Computed values

Formula & Symmetry & System & Method & Result & measured \\
\hline
W$_2$MoSi$_6$ & C222 & (010)-plane biaxial strain: -2.4% & PET-OMat-S (machine-learned potential) & strain-induced change in total energy 23.51 meV/atom; ⟨σ$_∥$⟩ (tension positive) -11.93 GPa & - \\
Ge$_5$C & P3m1 & - & MACE-MPA-0 (machine-learned potential) & ΔE$_f$ 0.38 eV per atom & - \\
Ni$_2$Ge & Pnma & (100)-plane biaxial strain: -1% & PET-MAD-S 1.6 (machine-learned potential) & strain-induced change in total energy 1.749 meV/atom; ⟨σ$_∥$⟩ (tension positive) -2.338 GPa & - \\
CoGe & F$\bar{4}$3m & - & LAK & ΔE$_f$ 0.81 eV per atom & - \\
FePtNi & P3m1 & +1% biaxial strain in the (0001) plane & PET-OMat-S (machine-learned potential) & strain-induced change in total energy 3.113 meV/atom; ⟨σ$_∥$⟩ (tension positive) 3.700 GPa & - \\
Ir$_5$NiZn$_6$B$_3$ & Cmcm & - & PBE & ΔE$_f$ -0.26 eV per atom & - \\
rocksalt HfN & - & - & PBE & density ρ 13.71 g/cm³; mean nearest-neighbor separation 2.267 Å; lattice parameter a 4.535 Å; average distance from the Hf site to its 6 nearest neighbors 2.267 Å & density 13840 kg/m³, a = 4.525 Å (rock-salt) \\
CdHgZnTe$_3$ & Imm2 & - & GW (G0W0@PBEsol) & calculated electronic band gap 0.85 eV & - \\
wurtzite ZnS & - & -1.5% [1$\bar{1}$00] uniaxial strain & GLLB-SC & conduction-band effective mass 0.20 m₀ & unstrained ZnS (P63mc): electron mass 0.28 m_e (experimental value quoted from Madelung's 1992 compilation) \\
In3GaP4 & P-43m & - & LDA & density ρ 4.767 g/cm³; mean nearest-neighbor separation 2.424 Å; lattice parameter a 5.723 Å; average distance from the P site to its 4 nearest neighbors 2.480 Å & - \\
GaAlO$_3$ & R$\bar{3}$ & - & HSE06@PBE & calculated electronic band gap 5.92 eV & GaAlO3 (alloy, R-3c): band gap 6.45 eV (film, XPS energy-loss onset) \\
AuCuSn$_8$ & C222 & (100)-plane biaxial strain: -2.4% & PBE & first-shell Cu bond distance (max.) 2.835 Å; (100) out-of-plane strain 1.835 % & - \\
MnRh2O4 & Fd-3m & -2.4% biaxial strain in the (001) plane & PBEsol & largest local magnetic moment (spin contribution) 4.138 μ_B; ⟨σ$_∥$⟩ (tension positive) -4.928 GPa & - \\
ZrRh & Pm$\bar{3}$m & - & PBEsol & lattice parameter a 3.254 Å; density ρ 9.358 g/cm³; mean nearest-neighbor separation 2.818 Å & a = 3.255 Å (diffraction) \\
MnCoGeO$_4$ & C2/m & - & PBE+U & largest local magnetic moment (spin contribution) 4.590 μ_B & - \\
ordered In$_{0.625}$Ga$_{0.375}$Te$_{0.375}$Se$_{0.625}$ & Cm & -1% [010] uniaxial strain & LDA & strain-induced change in total energy 0.571 meV/atom; uniaxial stress (tension positive) -0.647 GPa & - \\